We ran HSE12s on Si6Sn2CGe3 in Fmm2 and found that its computed band-gap energy is 0.33 eV.
We ran MACE-MPA-0 (machine-learned potential) on L12 Fe3Pt in Pm-3m (-2.4% biaxial strain in the (110) plane) and found that its mean atomic volume is 12.8 Å3/atom. As measured, unstrained Fe3Pt (Pm-3m) has a volume of 14.49 Å³/atom (diffraction).
We ran SevenNet-0 (machine-learned potential) on ZnCu2SnTe3Se in Cm and found that its formation energy per atom is -0.29 eV atom⁻¹.
We ran HSE06+D3 on Hf1 Se2 in #166 (pressurized to 4 GPa) and found that its relative volume change is -10.78 %.
We ran DFT (PBEsol) on Au2 Ca1 Pb2 Sc1 in #164 (remark: doubtful: it relaxed to a cell whose proportions differ from the given one's by over 8%) and found that its formation energy per atom is -0.52 eV atom⁻¹.
We ran DFT-LDA on La6 O4 Pb1 Sn1 in #65 (remark: doubtful: it includes the strain energy of another functional's geometry) and found that its mixing energy relative to La3SnO2 and La3PbO2 in the I4/mmm structure is 0.077 meV/atom.
When Ca2 Mn1 O3 in #164 is calculated with r2SCAN meta-GGA, the formation energy per atom is -2.75 eV atom⁻¹.
When As1 K2 Na1 in #216 is calculated with DFT (PBEsol), the electron band mass is 0.09 m₀.
We ran r2SCAN+D4 on Ca1 La1 Zn2 in #225 (remark: doubtful) and found that its average Fermi velocity is 4.692 10⁵ m/s.
We ran DFT-LDA on S4 Te2 Zr3 in #164 and found that its density of states N(E) averaged over approximately EF ± 0.2 eV is 0.267 states/eV per atom.
We ran RPA@r2SCAN on Ir1 Ni3 in #221 and found that its formation energy per atom is 0.08 eV atom⁻¹.
When ordered Mg0.5Zn0.5O in #115 (-2% uniaxial strain parallel to [001]) is calculated with rigid-ion Morse (force field), the mean atomic volume is 11.9 Å3/atom.
We ran MS2 on Al3 As1 P2 in #156 and found that its electron band mass is 0.33 m₀.
When In2 Mg1 in #140 is calculated with HSEsol, the computed band-gap energy is 0.00 eV.
We ran DFT (PBEsol) on Ga2 In1 Te2 in #8 and found that its computed band-gap energy is 0.00 eV.
We ran MACE-MPA-0 (machine-learned potential) on Ga4 In2 P1 Sb5 in #156 ((11-20) biaxial strain, ε = +1.2%) and found that its frequency of the lowest Γ-point optical mode (negative values denote imaginary frequencies) is 25.20 cm⁻¹.
When Ca1 N1 Pt1 in #131 (ε_biax = +4.5% in the (110) plane, all other strains zero) is calculated with DFT (PBEsol), the density of states N(E) averaged over approximately EF ± 0.2 eV is 0.317 states/eV per atom, the strain energy Es is 44.32 meV/atom and the mean biaxial stress (tension positive) is 8.646 GPa.
When Li1 Mg1 Na1 S2 in #156 is calculated with r2SCAN meta-GGA, the computed band-gap energy is 3.60 eV.
We ran r2SCAN meta-GGA on Sn4SiGe5 in Imm2 (-3% biaxial strain in the (010) plane) and found that its frequency of the lowest Γ-point optical mode (negative values denote imaginary frequencies) is 37.26 cm⁻¹.
We ran HSE12s on Al1 Sc1 Zr2 in #123 and found that its computed band-gap energy is 0.00 eV.
When Ag1 Ba1 Ga1 Zn2 in #44 is calculated with r2SCAN meta-GGA, the formation energy per atom is -0.27 eV atom⁻¹.
When Sr2CaSb2 in Cmc21 is calculated with r2SCAN meta-GGA, the hole eff. mass (directional harmonic avg.) is 0.658 m₀.
When In2 Ni1 in #225 is calculated with SevenNet-0 (machine-learned potential), the mean atomic volume is 19.9 Å3/atom.
When Ge2 Ni1 Ru1 Sr1 in #119 is calculated with MACE-MPA-0 (machine-learned potential), the GH is 38.92 GPa, the Hill Young's modulus EH is 97.97 GPa, the elastic stiffness coefficient c11 is 127.7 GPa, the elastic stiffness coefficient c12 is 31.98 GPa, the elastic stiffness coefficient c13 is 51.52 GPa and the elastic stiffness coefficient c33 is 86.96 GPa.
When Co1 Ni1 Pt2 Si2 in #160 ((0001) biaxial strain, ε = +0.75%) is calculated with HSE06 hybrid DFT, the mean atomic volume is 13.5 Å3/atom.
We ran HSE06 hybrid DFT on NiCu2Al4 in I4/mmm and found that its computed band-gap energy is 0.00 eV.
When Mo2 Ta3 W1 in #123 is calculated with PET-OMat-S (machine-learned potential), the bulk elastic modulus is 226 GPa.
When Sr2CdAsSb in Cmc21 (+1.5% biaxial strain in the (010) plane, other dimensions held) is calculated with HSE06 hybrid DFT, the frequency of the lowest Γ-point optical mode (negative values denote imaginary frequencies) is 51.19 cm⁻¹.
When ordered InP0.5As0.5 in #156 ((0001) biaxial strain, ε = +1.2%) is calculated with SevenNet-0 (machine-learned potential), the strain energy Es is 2.216 meV/atom and the mean biaxial stress (tension positive) is 1.015 GPa.
We ran mBEEF on SrSnP2O8 in C2/m and found that its formation energy per atom is -2.68 eV atom⁻¹.
When Cu4 Li1 Zr1 in #216 is calculated with HSE06 hybrid DFT, the formation energy per atom is -0.05 eV atom⁻¹.
We ran DFT-LDA on Ag1 Cs1 Te1 in #194 and found that its computed minimum direct energy gap is 0.456 eV.